Calculated properties

We ran PBE on a ScPdZnAl(110) slab [F$\bar{4}$3m, No. 216] (9.0 Å thick film) and found that its workfunction is 4.0 eV.
Measurements on the (111) surface of Au (Fm-3m) find a work function of 5.5 eV ((111) face, two-photon photoemission). When a face-centered cubic gold(111) slab (14.5 Å thick film) is calculated with PBE+D3(BJ), the workfunction is 5.2 eV.
We ran PBEsol on the (11-20) surface of TaNbC2 [P-6m2] (7.4 Å film) and found that its workfunction is 4.2 eV.
When a thin (001)-oriented layer of TiAl$_{2}$ (thickness ≈ 12 Å, Pt substituted for the outermost Al) is calculated with WC, the workfunction is 4.0 eV.
When a MoGeSi(100) slab [I4mm, No. 107] (6.5 Å thick film) is calculated with PBE, the workfunction is 4.7 eV.
When a B20 PtAl(110) slab (3.4 Å thick film) is calculated with r2SCAN, the workfunction is 4.6 eV.
We ran PBE+D3 on the (100) facet of tetragonal CeCu2SiGe [I4mm] (4.1 Å thick film) and found that its workfunction is 3.9 eV.
We ran PBEsol on a thin (100)-oriented layer of ruthenium dioxide (RuO$_{2}$) (approximately 9 Å thick) and found that its workfunction is 5.7 eV.
When the (010) surface of GeSiP2 [Cm] (8.6 Å film) is calculated with PBEsol, the workfunction is 4.9 eV.
We ran optB88-vdW on the (100) surface of TiPdSi2 [Pmn21] (3.9 Å film) and found that its workfunction is 4.7 eV.
We ran PBE+D4 on a zinc-blende gallium bismuthide(110) slab [F$\bar{4}$3m, No. 216] (17.9 Å thick film) and found that its workfunction is 4.1 eV.
We ran PBE on a TiNbMo$_{2}$(010) slab [Imm2, No. 44] (6.6 Å thick film) and found that its workfunction is 4.5 eV.